Computed values

Formula  Space group  Method  Remark  Result  lab value
Mg₃IrH₅  C2  r2SCAN  -  computed smallest direct gap including spin–orbit coupling (SOC) 1.50 eV  -
Sr4Zn3In  Pmm2  r2SCAN  metallic, and in good metals electrons carry most of the heat  Pugh ratio (K/G) 2.45; longitudinal sound velocity v_L 3.13 km/s; shear wave velocity 1.61 km/s; Debye sound velocity v_D 1.80 km/s; Debye temperature θ_D 168 K; amorphous limit of the lattice thermal conductivity 0.35 W/mK  -
Ti2Sn(PO4)3  R-3c  r2SCAN+U  -  pressure derivative of the band gap -6.1 meV/GPa; computed V(dE_g/dV) 0.82 eV; d ln M/d ln V 0.52; bulk modulus (K) 134 GPa  -
CoSeI  Pmmn  r2SCAN+rVV10  -  ħω_p 2.01 eV; root mean square (RMS) electron velocity on the Fermi surface 3.67 ×10⁵ m/s; product of resistivity and mean free path 50.2 ×10⁻¹⁶ Ω m²; minimum plasma frequency 0.75 eV; largest intraband plasma frequency 3.19 eV; ρλ product along the best axis 22.0 ×10⁻¹⁶ Ω m²  -
K₃LiBe₂H₈  P3̄m1  r2SCAN shifted to the HSE06 gap  -  n_∞ 1.65; optical dielectric constant 2.72; real refractive index (589 nm) 1.68; Δn(λ → ∞) 0.016; birefringence Δn at 589 nm 0.018; Abbe number 32  -
Nd2CdGe2  P4/mbm  r2SCAN  -  unscreened free-carrier plasma energy ħω_p 2.70 eV; smallest eigenvalue of the unscreened plasma frequency tensor 2.48 eV; ħω of the lowest plasmon 14.03 eV; absorptance averaged over the solar spectrum in the opaque limit 51 %; visible light transmittance of a 10 nm film 21 %; spectral width of the hyperbolic regime 0.00 eV  -
Nb₂CoRu₅B₂  P4/mbm  r2SCAN  -  Nb-4d N(E_F) per eV per Nb atom 0.66; Co-3d N(E_F) per eV per Co atom 0.54; Ru-4d N(E_F) per eV per Ru atom 0.51; B-2p N(E_F) per eV per B atom 0.075  -
Tm₂Au  Pnma  r2SCAN  -  bulk elastic modulus 75 GPa  -
EuGd2BeO5  P21/c  r2SCAN  -  electron effective mass along b 4.1 m₀; electron m* (∥ a) 4.6 m₀; electron m* (∥ c) 12 m₀  -
La2Ni2O5  C2/c  r2SCAN+U  -  density of states effective mass for electrons 2.9 m₀; effective density of states in the conduction band at 300 K 1.2e+20 cm^-3; spacing of the two lowest conduction bands in the spin channel of the CBM 0.08 eV; m_h* 3.4 m₀; hole DOS effective mass 4.0 m₀; hole effective density of states (Nv) at 300 K 2e+20 cm^-3  -
Ag₅Se₂S  Imm2  r2SCAN  -  colour parameter L* 57; CIELAB a* (+ red, − green) -4; b* (CIELAB color) 1; CIE 1976 a,b chroma 4  -
Sc₂WRuC₃  Cm  r2SCAN  -  EFG tensor eigenvalue V_zz for W -39.9 ×10²¹ V/m²; tungsten electric field gradient (EFG) asymmetry parameter 0.28; EFG tensor eigenvalue V_zz for Ru -8.59 ×10²¹ V/m²; ruthenium electric field gradient (EFG) asymmetry parameter 0.51; absolute value of the nuclear quadrupole coupling constant of ruthenium 95.5 MHz; highest NQR transition frequency for Ru 27.4 MHz  -
copper indium telluride (CuInTe₂)  Pmn2₁  r2SCAN+rVV10  -  stiffness matrix element C11 82.0 GPa; stiffness matrix element C12 25.3 GPa; stiffness matrix element C13 41.4 GPa; stiffness matrix element C22 85.4 GPa; stiffness matrix element C23 41.3 GPa; stiffness matrix element C33 65.5 GPa  -
YNiRuB₂  I4̄m2  r2SCAN  -  distance between the nearest nickel and boron atoms 2.08 angstrom; distance between the nearest ruthenium and boron atoms 2.08 angstrom; distance between the nearest yttrium and boron atoms 2.95 angstrom  -
MgMn₂(PO₄)₂F₂  P1̄  r2SCAN+U  -  Pugh ratio (K/G) 1.64; longitudinal sound velocity v_L 7.07 km/s; shear wave velocity 4.10 km/s; Debye sound velocity v_D 4.55 km/s; Debye temperature θ_D 597 K; amorphous limit of the lattice thermal conductivity 1.7 W/mK  -
KFe₂Br₈  C2/m  r2SCAN+U+rVV10  -  electron effective mass m_e* at 27° to [101] 4.2 m₀; electron effective mass m_e* at 9° to [101̄] 48 m₀  -
ZrTaAs  Pnma  r2SCAN  -  Re(ε) at 633 nm 3.8; ε_2 at 633 nm 23  -
BaSrCuGe₃  Fmmm  r2SCAN  -  Re(ε) at 633 nm 7.8; ε_2 at 633 nm 15  -
C16H12Mn3N2O16  P-1  HSE06  -  computed VBM–CBM gap 2.65 eV  -
Tl₃POS₃  P6₃  r2SCAN+rVV10  -  EFG tensor eigenvalue V_zz for Tl -7.78 ×10²¹ V/m²; thallium electric field gradient (EFG) asymmetry parameter 0.74; EFG tensor eigenvalue V_zz for P -1.64 ×10²¹ V/m²; phosphorus electric field gradient (EFG) asymmetry parameter 0.00; EFG tensor eigenvalue V_zz for O 8.16 ×10²¹ V/m²; oxygen electric field gradient (EFG) asymmetry parameter 0.00  -
C₁₄H₁₂B₂F₈N₂O₂  P2₁/c  r2SCAN+rVV10  -  distance between the nearest carbon and hydrogen atoms 1.08 angstrom; distance between the nearest carbon and oxygen atoms 1.22 angstrom; distance between the nearest carbon and nitrogen atoms 1.34 angstrom; minimum C–C interatomic distance 1.38 angstrom; distance between the nearest boron and fluorine atoms 1.40 angstrom  -
MgCoP  P4/nmm  r2SCAN  -  volume-normalised absorption cross-section of a small spherical particle in water over 400–700 nm 18 μm²/μm³; volume-normalised absorption cross-section of a small spherical particle in water over 700–1350 nm 10 μm²/μm³  -
SmMgTl  P6̄2m  r2SCAN  -  mean atomic volume 26.3 Å3/atom  volume = 25.92 Å³/atom (diffraction)
Hf₃Cu₂Au  P4mm  r2SCAN  -  average volume of hafnium atoms by Bader partitioning 16.5 Å^3; average volume of copper atoms by Bader partitioning 16.9 Å^3; average volume of gold atoms by Bader partitioning 21.5 Å^3  -